Q: What does PBEsol give for Cd3 Te4 Zn1 (space group P-43m)?
A: The Poisson's ratio (Hill) is 0.335, the longitudinal acoustic velocity (polycrystalline average) is 3.346 km s⁻¹, the transverse acoustic velocity vT in polycrystalline form is 1.668 km s⁻¹ and the Debye temperature derived from elastic moduli is 174.5 K.

Q: What does PW91 give for Bi1 Na1 S2 (space group R-3m) (at 1.5 GPa)?
A: The calculated Eg is 1.51 eV.
Experimentally, Bi1 Na1 S2 (alloy, Fm-3m) has a band gap of 1.4 eV (nanostructure, optical absorption).

Q: What does SevenNet-l3i5 (machine-learned potential) give for C15 KBi2?
A: The average volume per atom is 36.9 Å^3/atom.

Q: What does PBEsol give for merenskyite (PdTe2) (-2% (0001) biaxial strain)?
A: The D(E) averaged from about 0.2 eV below to about 0.2 eV above EF is 0.484 states/eV per atom, the energy difference ΔE with respect to the unstrained lattice is 7.397 meV atom⁻¹ and the mean in-plane normal stress in the tension-positive convention is -2.505 GPa.

Task: estimate the PBE result for MnFe2CoNi8 (space group P4/mmm) (-3% uniaxial strain along [001]).
Answer: magnetic moment 1.31 Bohr magnetons per atom

Task: estimate the WC result for Lu1 N3 Sc2 (space group Immm) (remark: without LO-TO splitting).
Answer: highest phonon wavenumber at q = 0 (without LO–TO splitting) 563 cm-1

Q: What does PBEsol give for Au2 Nd1 Si2 (space group I4/mmm) (remark: not the ground state)?
A: The magnetic moment is 0.68 Bohr magnetons per atom.

Q: What does r²SCAN+rVV10 give for Cl4 Mo1 Sn1 (space group P2/m)?
A: The magnetic moment is 0.39 Bohr magnetons per atom.

Task: estimate the PBEsol result for BaSrZr2O6 (space group Imm2) (-2% biaxial strain in the (010) plane).
Answer: electron effective mass m* 0.68 m_0

Q: What does PBEsol give for NaF (space group P63/mmc)?
A: The calculated Eg (direct) is 5.552 eV.
In the lab, NaF (NaCl structure, Fm-3m) shows a band gap of 11.6 eV.

Q: What does r²SCANh give for Mg1 Pb2 S1 Se2 (space group P-3m1)?
A: The calculated Eg (direct) is 1.436 eV.

Task: estimate the PBEsol result for hexagonal CuSe (+2% [0001] uniaxial strain, lateral dimensions fixed).
Answer: mean distance to the closest neighbouring atom 2.360 Å, d_min(Cu–first shell) 2.291 Å and distance from Cu to its farthest first-shell neighbor 2.479 Å

Task: estimate the PBEsol result for As1 Mg1 Na1 (space group P4/nmm) (-1.5% (001) biaxial strain).
Answer: energy difference ΔE with respect to the unstrained lattice 2.462 meV atom⁻¹ and mean in-plane normal stress in the tension-positive convention -1.181 GPa

Task: estimate the r2SCAN result for GePbCSn (space group P3m1).
Answer: E_form 0.77 eV/atom

Task: estimate the vdW-DF-C09 result for Co7 Cu1 (space group C2/m) (+1% strain applied along the [001] axis).
Answer: D(E) averaged from about 0.2 eV below to about 0.2 eV above EF 1.106 states/eV per atom, spin polarization ratio near the Fermi energy -71.41 % and maximum local spin moment 1.596 μB

Task: estimate the PBE result for a 2D form of Mo1 Se4 Sn1.
Answer: work function Φ 5.14 eV

Task: estimate the PBEsol result for matlockite (PbFCl) (space group P4/nmm) (-3% equibiaxial strain in (100), other strain components zero) (remark: without LO-TO splitting).
Answer: highest phonon wavenumber at q = 0 (without LO–TO splitting) 307 cm-1

Task: estimate the PBEsol result for Ca4 O1 P1 Sb1 (space group Cmcm) (Amm2 ordering, 78% unlike pairs).
Answer: E_form -1.68 eV/atom

Task: estimate the PBEsol result for Au1 Sb2 (space group Fm-3m) (remark: doubtful: the k-mesh, or the interpolation on it, may be too coarse).
Answer: D(E) averaged from about 0.2 eV below to about 0.2 eV above EF 0.320 states/eV per atom and ⟨vF⟩ 11.14 10⁵ m/s

Q: What does MACE-MPA-0 (machine-learned potential) give for Ba1 S3 Ti1 (space group Pm-3m)?
A: The E_form is -1.61 eV/atom.

Task: estimate the PBEsol result for Mg14SnSb (space group Amm2) (+1.2% biaxial strain in the (001) plane).
Answer: D(E) averaged from about 0.4 eV below to about 0.4 eV above EF 0.411 states/eV per atom and mean in-plane normal stress in the tension-positive convention 0.897 GPa

Q: What does LAK give for Al4 Rh1 Ru3 (space group Im-3m)?
A: The calculated Eg is 0.00 eV.

Q: What does r²SCAN+D3(BJ) give for Tl4Ga4SSe7 (space group P3m1)?
A: The calculated Eg (direct) is 0.396 eV.

Task: estimate the PBE result for Hf2 O16 Si4 Sn1 Zr1 (space group Immm).
Answer: length of lattice vector a 6.393 Å, unit cell dimension b 6.568 Å, c-axis lattice parameter 11.89 Å, calculated density 6.222 g/cm3, mean distance to the closest neighbouring atom 1.858 Å and d_min(Hf–first shell) 2.042 Å

Q: What does PBEsol give for SnGeSi8C10 (space group Pm) (+5.4% shear strain between [001] and [010])?
A: The electron effective mass m* is 0.32 m_0.

Task: estimate the r2SCAN result for wurtzite CdTe (space group P63mc).
Answer: lowest q = 0 optical phonon frequency ν_opt (minus sign if imaginary) 25.32 cm-1

Task: estimate the PBE result for As2 Cl2 Co2 Ni1 (space group Cm) (+2.25% [010]/[001] shear strain).
Answer: D(E) averaged from about 0.4 eV below to about 0.4 eV above EF 0.681 states/eV per atom, energy difference ΔE with respect to the unstrained lattice 0.778 meV atom⁻¹ and shear component of the stress tensor 0.636 GPa

Task: estimate the MACE-MPA-0 (machine-learned potential) result for β-TaNO.
Answer: average volume per atom 10.9 Å^3/atom
As measured, it has a volume of 10.76 Å³/atom (diffraction).

Q: What does LDA give for Ba1 Hf2 O6 Pb1 (space group Cm) (remark: doubtful: it includes the strain energy of another functional's geometry)?
A: The E_form is -3.33 eV/atom.

Q: What does PBE give for NaHNb2O6 (space group R3)?
A: The E_form is -2.18 eV/atom.

Task: estimate the PBEsol result for As4 Cd2 K1 Rb1 Y2 (space group Cm).
Answer: average volume per atom 26.4 Å^3/atom

Q: What does LDA give for body-centered cubic Ni?
A: The average volume per atom is 10.1 Å^3/atom.
In the lab, Ni (Fm-3m) shows a volume of 10.94 Å³/atom (293 K, diffraction).